Computed values

We ran LDA on ordered In0.75Ga0.25S in I-42m, no. 121 and found that its lowest optical phonon frequency at Γ (imaginary shown as negative) is -50.12 cm-1.
When Co1 Ni3 Si8 in Pmmm, no. 47 (-2% equibiaxial strain in (001)) is calculated with PBE, the lowest optical phonon frequency at Γ (imaginary shown as negative) is 125.8 cm-1.
We ran PET-OMat-S (machine-learned potential) on Bi1 Co1 Ti1 in F-43m, no. 216 and found that its lowest optical phonon frequency at Γ (imaginary shown as negative) is 200.9 cm-1.
We ran r2SCAN+rVV10 on O1 Sn1 in Pmn2_1, no. 31 (-1% equibiaxial strain in (010)) and found that its lowest optical phonon frequency at Γ (imaginary shown as negative) is 103.1 cm-1.
We ran PBE on α-BiB3O6 (remark: doubtful: it relaxed to a cell whose proportions differ from the given one's by over 8%) and found that its lowest optical phonon frequency at Γ (imaginary shown as negative) is 109.6 cm-1, its average ε∞ is 3.343 and its n_avg (long-wavelength limit, mean over directions) is 1.828. Experiment gives it an electronic permittivity of 2.9 (monoclinic, single crystal, along b, 300 K, polarized IR reflectivity) and a refractive index of 1.7585 (single crystal, least principal value).
We ran PBEsol on Ge1 Mg4 O8 Si1 in F-43m, no. 216 (in the Mg4SnSiO8 lattice) and found that its lowest optical phonon frequency at Γ (imaginary shown as negative) is 175.1 cm-1.
We ran PET-OMat-S (machine-learned potential) on RuNiSi2 in P21 (-0.8% biaxial strain in the (100) plane) and found that its lowest optical phonon frequency at Γ (imaginary shown as negative) is 134.7 cm-1.
We ran rev-vdW-DF2 on WTiSeTe3 in P3m1 (at 2 GPa) and found that its lowest optical phonon frequency at Γ (imaginary shown as negative) is 27.75 cm-1.
We ran PBEsol on a sheet of MgI2 (+0.8% uniaxial strain in its plane, at right angles to a shortest lattice vector) and found that its lowest optical phonon frequency at Γ (imaginary shown as negative) is 62.23 cm-1.
We ran MEAM (force field) on fluorite-type PtAl2 in Fm-3m (+2% biaxial strain in the (001) plane, other dimensions held) and found that its lowest optical phonon frequency at Γ (imaginary shown as negative) is 322.9 cm-1.
When an isolated sheet of Nb1 Se2 (ε_biax = -0.75% in plane) is calculated with r²SCAN, the lowest optical phonon frequency at Γ (imaginary shown as negative) is 131.0 cm-1.
When In3GaP4 in Amm2 is calculated with r²SCAN, the lowest optical phonon frequency at Γ (imaginary shown as negative) is 55.61 cm-1.